Calculated properties

## orthorhombic Sn$_{2}$Ga$_{3}$Fe$_{5}$ (space group Cmcm, No. 63)
GGA-PBE results
volume: 15.2 Å³ per atom

## hexagonal VNbTaN$_{3}$ (space group P$\bar{6}$, No. 174)
GGA-PBEsol results
volume: 10.5 Å³ per atom

## rhombohedral TiBi$_{2}$MgO$_{6}$ (space group R$\bar{3}$, No. 148), +0.5% biaxial strain parallel to (0001)
SevenNet-0 (machine-learned potential) results
volume: 12.9 Å³ per atom

## hexagonal WN$_{2}$ (space group P$\bar{6}$m2, No. 187), ε_[1$\bar{1}$00] = +2%, uniaxial
r²SCAN results
volume: 9.6 Å³ per atom
measured: unstrained WN2 (R-3m): volume = 13.18 Å³/atom (diffraction)

## Ba2RuPbO6 (space group P4/mmm), +1.2% uniaxial strain along [100]
GGA-PBEsol results
volume: 14.7 Å³ per atom

## monoclinic CoFe$_{3}$B$_{4}$ (space group Pm, No. 6), ε_[010] = -1.2%, uniaxial
SevenNet-l3i5 (machine-learned potential) results
volume: 8.0 Å³ per atom

## B1 CdO
LDA results
volume: 12.4 Å³ per atom
measured: volume = 12.95 Å³/atom (diffraction)

## moissanite-6H (SiC), starting from the P63mc structure
GFN1-xTB (tight binding) results
volume: 11.3 Å³ per atom
measured: volume = 10.36 Å³/atom (6-layer polytype, diffraction)

## trigonal InScYN$_{3}$ (space group P3m1, No. 156)
vdW-DF2 results
volume: 14.0 Å³ per atom

## SiGe (space group C2/m)
GGA-PBEsol results
volume: 21.5 Å³ per atom

## trigonal Co$_{8}$RhRu (space group P3m1, No. 156), ε_[11$\bar{2}$0] = +1%, uniaxial
MACE-MPA-0 (machine-learned potential) results
volume: 11.8 Å³ per atom

## orthorhombic Ni$_{6}$FeMn (space group Cmmm, No. 65)
GGA-PBEsol results
volume: 10.7 Å³ per atom

## tetragonal VTaSe$_{5}$ (space group I4mm, No. 107), at 1.5 GPa
GGA-PBEsol results
volume: 35.1 Å³ per atom

## trigonal ordered In$_{0.5}$Al$_{0.5}$P$_{0.5}$Sb$_{0.5}$ (space group P3m1, No. 156)
GGA-PBE results
volume: 28.0 Å³ per atom

## tetragonal ordered PbSe$_{0.5}$Te$_{0.5}$ (space group P4/mmm, No. 123), at 1.5 GPa
r²SCAN results
volume: 31.4 Å³ per atom

## BVC2 (space group R3m)
GGA-PBE results
volume: 9.0 Å³ per atom

## InGa7P5As3 (space group Cm)
MACE-MPA-0 (machine-learned potential) results
volume: 22.6 Å³ per atom

## cubic Al$_{2}$Rh (space group Fm$\bar{3}$m, No. 225)
MS2 results
volume: 16.5 Å³ per atom

## rhombohedral MgGePBi (space group R3m, No. 160), at 2 GPa
revPBE results
volume: 26.2 Å³ per atom

## V2Ir3Cu3 (space group P-4m2), at 15 GPa
PET-OMat-S (machine-learned potential) results
volume: 12.5 Å³ per atom

## rhombohedral InNaO$_{2}$ (space group R$\bar{3}$m, No. 166)
MACE-MPA-0 (machine-learned potential) results
volume: 12.9 Å³ per atom

## tetragonal Pd$_{3}$Nb$_{4}$P$_{8}$ (space group P$\bar{4}$m2, No. 115)
GGA-PBE results
volume: 15.4 Å³ per atom

## rhombohedral PdCo$_{3}$Si$_{4}$ (space group R3, No. 146)
WC results
volume: 11.5 Å³ per atom

## trigonal ordered Ga$_{0.75}$In$_{0.25}$Sb (space group P3m1, No. 156)
PET-MAD-S 1.6+D3(BJ) (machine-learned potential) results
volume: 29.9 Å³ per atom

## trigonal ordered TiSeS$_{0.5}$Te$_{0.5}$ (space group P3m1, No. 156), at 4 GPa
LDA results
volume: 19.6 Å³ per atom

## cubic AlCoMnSi (space group F$\bar{4}$3m, No. 216), ε_[111] = -0.75%, uniaxial
PET-OMat-S (machine-learned potential) results
volume: 11.1 Å³ per atom

## orthorhombic H$_{2}$MnFeO$_{4}$ (space group Pmc2$_{1}$, No. 26)
r²SCAN results
volume: 8.4 Å³ per atom

## rhombohedral ordered Ta$_{0.75}$Nb$_{0.25}$Co$_{2}$ (space group R3m, No. 160), FM state
GGA-PBE results
volume: 12.6 Å³ per atom

## orthorhombic VTiSi$_{4}$ (space group F222, No. 22), +1% biaxial strain parallel to (100)
GGA-PBE results
volume: 13.7 Å³ per atom

## orthorhombic ordered Ge$_{0.8}$Si$_{0.2}$ (space group Imma, No. 74)
PET-OMat-S (machine-learned potential) results
volume: 23.1 Å³ per atom

## monoclinic GaInO$_{3}$ (space group Cm, No. 8), +3% biaxial strain parallel to (100)
PET-OMAD-S (machine-learned potential) results
volume: 12.2 Å³ per atom
measured: unstrained GaInO3 (P63/mmc): volume = 11.42 Å³/atom (diffraction)

## hexagonal BeLiAs (space group P6$_{3}$/mmc, No. 194)
GGA-PBE results
volume: 15.7 Å³ per atom
measured: BeLiAs (P4/nmm): volume = 14.57 Å³/atom (diffraction)